Simulation summary

PET-OMat-S (machine-learned potential) gives monoclinic Ti2SiO6 (C2) a volume of 18 Å³ per atom.
DFT (PBE) predicts that orthorhombic Nb2SC (Imm2) has a volume of 14 Å³ per atom.
DFT (PBEsol) gives Sr substituting for Th in YTh3 (Pm-3m) (1 in 24) a density of states within about 0.4 eV of the Fermi level of 1.566 states/eV per atom.
r2SCAN meta-GGA predicts that Pb_Al in hexagonal LuAl3 (P6_3/mmc) (sublattice concentration 1/18) has a density of states within about 0.4 eV of the Fermi level of 0.306 states/eV per atom.
r²SCAN+SOC gives neutral H_i in monoclinic Hf2Zr3N5 (C2/m) (cell size N_atoms = 30) a density of states within about 0.4 eV of the Fermi level of 0.296 states/eV per atom.
SevenNet-0 (machine-learned potential) gives γ-P3N5 (Imm2) a volume of 10 Å³ per atom. Experiment gives it a volume of 9.25 Å³/atom (diffraction).
DFT (PBE) predicts that the (11-20) ZnGeO3 ilmenite surface (7.6 Å thick layer) has a surface energy of 1.0 J/m².
DFT (PBE) gives the (001) orthorhombic In2B surface (Pnnm) (3.8 Å thick layer) a mean distance to the nearest neighbour of 2.212 Å, a distance between the film's outermost nuclei of 1.776 Å and a shortest distance between two atoms of 2.212 Å.